First-principles data

CaCdCu4O6 (calcium cadmium copper oxide) in Pmm2, no. 25 ((001) plane strained biaxially by +1%) was studied in revTPSS, where its theoretical band gap equals 0.00 eV.
Experimentally, PbSe0.5Te0.5 (alloy, Fm-3m) has a band gap of 0.3 eV (300 K, optical gap). Within GW (G0W0@r²SCAN), ordered PbSe0.5Te0.5 in Imma, no. 74 is found to have a theoretical band gap of 0.57 eV.
Within HSE06, TiPtGe (titanium platinum germanide) in P4/nmm, no. 129 is found to have a theoretical band gap of 0.00 eV.
Within DD-r²SCANH, Na5H4F in R-3m, no. 166 is found to have a theoretical band gap of 6.46 eV.
In experiments on MgZn2O3 (alloy, P63mc), the band gap is 3.99 eV (film, optical transmission). Within HSE06, MgZn2O3 (magnesium zinc oxide) in P-3m1, no. 164 (+1.6% biaxial (0001) strain at constant perpendicular cell length) is found to have a theoretical band gap of 3.16 eV.
Within OFR2, HgSiSe in P3m1, no. 156 is found to have a theoretical band gap of 0.00 eV.
Sr3In3Ge2TaO14 in P321, no. 150 was studied in WC, where its theoretical band gap equals 2.75 eV.
Within HSE06, TmNiGe (thulium nickel germanide) in P63/mmc, no. 194 (at the lattice parameters of TmAuGe) is found to have a theoretical band gap of 0.00 eV.